First-principles data

monoclinic Mn1 Ta2 (P2_1/m) | MS-B86bl | mean atomic volume 15.4 Å^3/atom
orthorhombic Nb1 P1 Si1 W1 (Imm2) | TM | mean atomic volume 15.2 Å^3/atom
CaCd2C3N6 (C2/m) | PBEsol (remark: doubtful: it relaxed to a cell whose proportions differ from the given one's by over 8%) | mean atomic volume 13.5 Å^3/atom
cubic Cr1 Mn1 Nb2 (Fm-3m) | r2SCAN | mean atomic volume 14.4 Å^3/atom
SrLiO2 (P4/mmm) | PBEsol | mean atomic volume 13.0 Å^3/atom
monoclinic Ag1 Ga1 Se1 Te1 (Cc), 6 GPa | r2SCAN | mean atomic volume 25.2 Å^3/atom
tetragonal Mn1 Ni5 P1 (P4/mmm) | PET-OMat-S (machine-learned potential) | mean atomic volume 11.5 Å^3/atom
monoclinic Br5 I1 Li2 Te1 (Cm) | HSE06+D3 | mean atomic volume 29.9 Å^3/atom
cubic As1 Au3 (Pm-3m) | r2SCAN | mean atomic volume 29.2 Å^3/atom
cubic N1 Ta1 Zr3 (Pm-3m) | PBEsol | mean atomic volume 17.6 Å^3/atom
orthorhombic Al7 Ga1 N8 (Cmmm), +1% equibiaxial strain in (001) | r2SCAN | mean atomic volume 8.5 Å^3/atom
rhombohedral Mg1 Sc2 Se4 (R3m) | SevenNet-l3i5 (machine-learned potential) | mean atomic volume 26.7 Å^3/atom
hexagonal Mg1 Ru1 Sc1 (P-62m) | r2SCAN | mean atomic volume 17.8 Å^3/atom
RbTlGe2Cl6 (R3) | PBEsol | mean atomic volume 28.9 Å^3/atom
trigonal N2 Zn3 (P-3m1) | r2SCAN | mean atomic volume 10.9 Å^3/atom
Cs2SrCaBr6 (Fm-3m) | PET-MAD-S 1.6 (machine-learned potential) | mean atomic volume 39.7 Å^3/atom
B1 CdS, -0.5% equibiaxial strain in (110) | HSE06 | mean atomic volume 20.2 Å^3/atom; vs measured: unstrained CdS (F-43m): volume = 24.81 Å³/atom (diffraction)
Hf2ZrZn3Al6 (C2/m) | r²SCAN+rVV10 | mean atomic volume 16.3 Å^3/atom
cubic Ru2 Si1 (Fm-3m) | LDA | mean atomic volume 14.1 Å^3/atom
orthorhombic N4 Ta1 Ti2 Zr1 (Pmm2) | PBEsol | mean atomic volume 10.2 Å^3/atom
Ag2InGaGeO6 (C2) | r2SCAN | mean atomic volume 13.6 Å^3/atom
anti-CdI2-type Ti2O | LAK | mean atomic volume 12.5 Å^3/atom
Sr2Sb2O2S3 (C2/m), +2.4% biaxial strain in the (001) plane | r2SCAN | mean atomic volume 22.8 Å^3/atom
trigonal Al3 In1 Sb4 (P3m1) | r2SCAN | mean atomic volume 30.8 Å^3/atom